Simulation summary

* BiSc2OsO8 (Cmmm, No. 65): r2SCAN meta-GGA average volume per atom 12.3 A^3/atom
* C11H20Cl2GeN2 (Cc, No. 9): r²SCAN+rVV10 average volume per atom 9.7 A^3/atom
* C16H13N3O4 (P-1): r²SCAN+rVV10 average volume per atom 9.2 A^3/atom
* MnF3 (C2/c): r²SCAN+U average volume per atom 12.7 A^3/atom; vs measured: volume = 12.55 Å³/atom (diffraction)
* Li4PbPdO6 (C2, No. 5): r2SCAN meta-GGA average volume per atom 10.0 A^3/atom
* AgZnScF6 (P-31c, No. 163): r2SCAN meta-GGA average volume per atom 14.3 A^3/atom
* Hf2FeP2 (P63/mmc): r2SCAN meta-GGA average volume per atom 15.6 A^3/atom
* PdPt6Ag (Amm2, No. 38): r2SCAN meta-GGA average volume per atom 15.5 A^3/atom
* La4Ni2Al5 (P2/m): r2SCAN meta-GGA average volume per atom 23.8 A^3/atom
* Fr3AmF8 (I4/mmm, No. 139): r2SCAN meta-GGA average volume per atom 23.1 A^3/atom
* Li2MgI2Br2 (Cmmm, No. 65): r²SCAN+rVV10 average volume per atom 26.6 A^3/atom
* KLiSeF6 (P312, No. 149): r2SCAN meta-GGA average volume per atom 15.4 A^3/atom